Computed values

Formula, Symmetry, System, Theory, Remark, Result, experimental value
As2 Ga3 P1, P3m1, at the lattice parameters of In3PAs2, DFT (PBEsol), doubtful, elastic constant C13 -2.65 GPa; elastic constant C33 67.29 GPa; elastic constant C44 28.52 GPa, -
ordered BeI1.25Br0.75, P1, -1% (001) biaxial strain, HSE06@PBE, -, calculated smallest direct gap 5.344 eV, -
germanium monosulfide (GeS), -, freestanding sheet, WC, -, calculated band gap 1.2 eV, -
titanium orthosilicate (TiSiO4), P2, under uniaxial strain of -1.2% in the [010] direction, DFT (PBEsol), doubtful, hole mass (harmonic mean over directions) 1.986 m_e, -
bismuth tellurochloride (BiTeCl), P6_3mc, under uniaxial strain of -0.75% in the [0001] direction, GW (G0W0@PBE), -, calculated smallest direct gap 1.804 eV, "unstrained BiTeCl (polar hexagonal layered, P63mc): band gap 0.7 eV (optical spectroscopy)"
Mg1 Nb1 O6 Ta1, P-42_1m, +3% (100) biaxial strain, HSE06 hybrid DFT, -, calculated smallest direct gap 3.799 eV, -
ordered Si0.5Sn0.5, P3m1, -, GFN1-xTB (tight binding), -, volume 28 Å³ per atom, -
B2 cobalt aluminide, -, under 6 GPa, DFT (PBE), without LO-TO splitting, top optical phonon 346 cm⁻¹, -
rock-salt BaTe, Fm-3m, -1.5% uniaxial strain along [111], B3PW91, -, calculated band gap 2.4 eV, -
C4 Si3 Ta1, P3m1, under uniaxial strain of +0.8% in the [0001] direction, DFT (PBE), -, density of states within about 0.2 eV of the Fermi level 0.362 states/eV per atom, -
Al3 Co1, Pm-3m, under uniaxial strain of +2.4% in the [111] direction, SevenNet-l3i5 (machine-learned potential), without LO-TO splitting, top optical phonon 430 cm⁻¹, -
Al1 N3 Sc2, Immm, "(001) in-plane biaxial strain of +3%, no out-of-plane cell relaxation", r2SCAN meta-GGA, without LO-TO splitting, top optical phonon 600 cm⁻¹, -